orthorhombic Ag₂NiGeO₄ [Pmm2, #25], (001) in-plane biaxial strain of +1% by GGA-PBEsol => unit-cell parameter a 2.875 Å, length of lattice vector b 3.801 Å, c-axis length 8.607 Å, calculated density 7.258 g/cm^3, average nearest-neighbor distance 2.018 Å, shortest O nearest-neighbour distance 1.858 Å
Y3Sc2InN6 [Cm], -2% biaxial strain in the (001) plane by GGA-PBEsol => unit-cell parameter a 14.17 Å, length of lattice vector b 3.270 Å, c-axis length 6.732 Å, calculated density 6.076 g/cm^3, average nearest-neighbor distance 2.249 Å, shortest In nearest-neighbour distance 2.248 Å
In2AlAs3 [Pm] by r²SCAN => unit-cell parameter a 7.299 Å, length of lattice vector b 4.213 Å, c-axis length 10.32 Å, calculated density 5.038 g/cm^3, average nearest-neighbor distance 2.534 Å, cell angle beta (conventional cell) 90.05 deg
rhombohedral La₂ScAlO₆ (lanthanum scandium aluminum oxide) [R3̄, #148], (0001) in-plane biaxial strain of -1% by GGA-PBEsol => unit-cell parameter a 5.501 Å, c-axis length 13.45 Å, calculated density 6.299 g/cm^3, average nearest-neighbor distance 2.013 Å, shortest La nearest-neighbour distance 2.386 Å, longest La–X distance (X = first-shell neighbor) 2.386 Å
trigonal NbWS₃Te [P3m1, #156], (0001) in-plane biaxial strain of -2% by PBE+D3(BJ) => unit-cell parameter a 3.164 Å, c-axis length 12.89 Å, calculated density 7.439 g/cm^3, average nearest-neighbor distance 2.495 Å, shortest Te nearest-neighbour distance 2.889 Å, longest Te–X distance (X = first-shell neighbor) 2.889 Å
rhombohedral Hf₂Zr₂C₃N [R3m, #160], +1% uniaxial deformation along [0001] by GGA-PBEsol => unit-cell parameter a 3.259 Å, c-axis length 32.25 Å, calculated density 9.902 g/cm^3, average nearest-neighbor distance 2.284 Å, shortest Zr nearest-neighbour distance 2.272 Å, longest Zr–X distance (X = first-shell neighbor) 2.353 Å
AuCuSn2 [P-3m1], -2.4% uniaxial strain along [0001] by GGA-PBEsol => unit-cell parameter a 4.261 Å, c-axis length 5.107 Å, calculated density 10.30 g/cm^3, average nearest-neighbor distance 2.638 Å, shortest Sn nearest-neighbour distance 2.723 Å, longest Sn–X distance (X = first-shell neighbor) 2.824 Å; vs experiment: unstrained AuCuSn2 (P-3m1): a = 4.26, c = 5.269 Å (single crystal, X-ray diffraction)
PbGe3Se4 [Cm] by GGA-PBEsol => unit-cell parameter a 11.51 Å, length of lattice vector b 8.064 Å, c-axis length 4.075 Å, calculated density 6.510 g/cm^3, average nearest-neighbor distance 2.694 Å, cell angle beta (conventional cell) 91.06 deg